First-principles data

* molybdite (MoO3): vdW-DF2 calculated smallest direct band-gap energy Eg,dir 2.70 eV; vs lab value: MoO3 (orthorhombic alpha-MoO3, Pnma): smallest direct gap 3.2 eV (nanostructure, diffuse reflectance spectroscopy)
* Fe2Se3O9 (space group P6_3/m, No. 176): HSEsol calculated smallest direct band-gap energy Eg,dir 3.69 eV
* CdSb (space group Pbca, No. 61), on the r2SCAN+rVV10 structure: G₀W₀@HSE06 calculated smallest direct band-gap energy Eg,dir 0.80 eV
* A-type Pr2O3: HSE06+D3 (remark: 4f levels left out) calculated smallest direct band-gap energy Eg,dir 5.54 eV